{"compound": "ilmenite-type LiTaO3(11-20) slab", "space_group": "R-3, rhombohedral", "system": "7.9 Å film", "measured": "bulk LiTaO3 (R3c): smallest direct gap 4.9 eV (298 K)", "method": "GGA-PBE", "calculated Eg (direct) [eV]": 4.172}
{"compound": "InGa2Al3P6 (indium gallium aluminum phosphide)", "space_group": "Cm, monoclinic", "system": "silicon-on-gallium substitution (SiGa) (site 2 of 2), 1 in 6", "method": "GGA-PBEsol", "lattice constant a [Å]": 14.40, "b-axis lattice constant [Å]": 3.948, "unit-cell edge length c [Å]": 9.213, "average distance from the impurity site to the 4 nearest atoms [Å]": 2.295, "ΔV/V (per-atom volumes) [%]": -0.399}
{"compound": "AlN (aluminum nitride)", "space_group": "F-43m, cubic", "system": "(110) surface plane, 13.8 Å film", "measured": "AlN (F-43m): smallest direct gap 5.93 eV (film, spectroscopic ellipsometry)", "method": "PBE+D3(BJ)", "calculated Eg (direct) [eV]": 2.803}
{"compound": "C49 TiSi2(001) slab", "system": "7.2 Å film", "method": "BLYP", "near-Fermi-level density of states (DOS, window half-width ≈ 0.2 eV) [states/eV per atom]": 0.461}
{"compound": "AlGaBN3", "space_group": "Pm, monoclinic", "method": "HSEsol", "calculated bandgap energy [eV]": 3.75}
{"compound": "ordered Hf0.5Zr0.5Te1.25Se0.75", "system": "ultrathin sheet", "method": "GGA-PBEsol", "WF [eV]": 4.97}
{"compound": "ordered Cd0.6Zn0.4S0.4Se0.6", "space_group": "Cm, monoclinic", "method": "GGA-PBE", "V/N [Å³/atom]": 25.6}
{"compound": "ordered GaP0.5As0.5(100) slab", "space_group": "Pmn21, orthorhombic", "system": "5.9 Å film", "method": "HSE06@PBE", "E_vac − E_VBM [eV]": 5.88}
{"compound": "BaAu5 intermetallic", "space_group": "P6/mmm, hexagonal", "system": "strontium-on-barium substitution (SrBa), 1 in 6", "method": "r²SCAN", "average distance from the impurity site to the 18 nearest atoms [Å]": 3.556, "ΔV/V (per-atom volumes) [%]": -0.709}
{"compound": "Bi2O2S", "space_group": "I4/mmm, tetragonal", "system": "neutral sulfur-on-bismuth antisite (SBi), 25-atom cell, from the pure elements", "method": "MACE-MPA-0+D3(BJ) (machine-learned potential)", "formation energy [eV]": 2.28}
{"compound": "ordered Sn0.5Ge1.5SiN4", "space_group": "Pm, monoclinic", "system": "neutral germanium vacancy defect (VGe) (site 2 of 3), 28-atom cell, from the pure elements", "method": "PET-OMat-S (machine-learned potential)", "formation energy [eV]": 8.30}
{"compound": "MgTa2O6 (magnesium tantalum oxide)", "space_group": "Pmn21, orthorhombic", "system": "nitrogen-on-oxygen substitution (NO) (site 4 of 4), 1 in 24", "method": "GGA-PBEsol", "energy of substitution [eV]": 5.25}
{"compound": "ZrTiSi2", "space_group": "P21/m", "method": "GGA-PBEsol", "near-Fermi-level density of states (DOS, window half-width ≈ 0.2 eV) [states/eV per atom]": 0.290}
{"compound": "ZnSiO3(100) slab", "space_group": "C2/m, monoclinic", "system": "5.9 Å film", "method": "HSE06@PBE", "calculated bandgap energy [eV]": 4.90}
{"compound": "GaAlNAs", "space_group": "P3m1", "system": "C substituting for As, 11.1% C", "method": "GGA-PBEsol", "lattice constant a [Å]": 3.511, "unit-cell edge length c [Å]": 5.912, "average distance from the impurity site to the 4 nearest atoms [Å]": 1.958, "ΔV/V (per-atom volumes) [%]": -4.290}
{"compound": "Fe2CoPd", "space_group": "P4/mmm", "system": "(110) surface, 5.8 Å film", "method": "GGA-PBE", "WF [eV]": 4.71}
{"compound": "tetragonal scheelite BiVO4", "system": "neutral oxygen vacancy defect (Va(O)), 24-atom cell", "method": "GGA-PBEsol", "net spin magnetic moment per cell [μ_B]": 1.999}
{"compound": "TiSnS3Se", "space_group": "P3m1, trigonal", "system": "neutral selenium vacancy defect (VSe), 24-atom cell", "method": "PBE+D3(BJ)", "mean outward displacement of first-shell atoms from the defect site [Å]": -0.055, "maximum host-atom displacement Δr_max [Å]": 0.608}
{"compound": "MgCd2TeS2", "space_group": "Cc", "method": "r²SCAN", "density ρ [g/cm^3]": 4.453, "mean nearest-neighbor separation [Å]": 2.549, "lattice constant a [Å]": 7.365, "b-axis lattice constant [Å]": 12.85, "unit-cell edge length c [Å]": 7.354, "conventional unit-cell parameter β [°]": 109.2}
{"compound": "HfTiGe2", "space_group": "Amm2", "method": "PET-MAD-S 1.6 (machine-learned potential)", "V/N [Å³/atom]": 17.1}
{"compound": "ScAgGe (scandium silver germanide)", "space_group": "P-62m, hexagonal", "system": "(10-10) surface plane, 9.8 Å film", "method": "GGA-PBEsol", "E_surf [J/m^2]": 1.62}
{"compound": "VSnS4 (vanadium tin sulfide)", "space_group": "P2/m, monoclinic", "system": "ultrathin sheet, 1 layer", "method": "DFT-LDA", "net spin moment [μB per atom]": 0.10}
{"compound": "Cu", "space_group": "Fm-3m", "system": "(001) surface, 10.7 Å film", "measured": "work function 4.6 eV (single crystal, (001) face)", "method": "DFT-LDA", "WF [eV]": 4.95}
{"compound": "MgHg2S2Se(11-20) slab", "space_group": "P3m1, trigonal", "system": "4.3 Å film", "method": "PBE+D4", "calculated Eg (direct) [eV]": 2.139}
{"compound": "ordered Al0.75Ga0.25N", "space_group": "P-43m, cubic", "method": "PET-MAD-S 1.6 (machine-learned potential)", "V/N [Å³/atom]": 10.7}
{"compound": "Hf2TiC3", "space_group": "Immm", "system": "(010) surface, 9.0 Å film", "method": "GGA-PBE", "remark": "doubtful: it includes the strain energy of another functional's geometry", "E_surf [J/m^2]": 1.63}
{"compound": "ordered InSe0.5S0.5", "space_group": "R3m, rhombohedral", "system": "ultrathin sheet, 4 layers", "method": "PBE+D3(BJ)", "remark": "doubtful", "electron affinity χ [eV]": 4.58}
{"compound": "Fe2CoAl intermetallic", "space_group": "P4/mmm, tetragonal", "system": "(110) surface plane, 3.8 Å film", "method": "GGA-PBEsol", "net spin moment [μB per atom]": 1.60}
{"compound": "GeSi3C3Sn", "space_group": "P3m1", "system": "(11-20) surface, 6.7 Å film", "method": "revPBE", "remark": "doubtful: it includes the strain energy of another functional's geometry", "E_surf [J/m^2]": 0.71}
{"compound": "Zr5C2N3", "space_group": "R-3m, rhombohedral", "system": "neutral zirconium vacancy defect (VZr) (site 3 of 3), 40-atom cell, from the pure elements", "method": "PET-OMat-S (machine-learned potential)", "formation energy [eV]": 3.64}
{"compound": "TiPtSi2", "system": "(010) film, about 9 Å thick (on the ordered crystal's own axes), with Ge for the outermost Si", "method": "GGA-PBEsol", "WF [eV]": 4.63}
{"compound": "NiCuO4", "space_group": "Imma", "system": "(110) surface, 6.0 Å film", "method": "GGA-PBE", "WF [eV]": 6.49}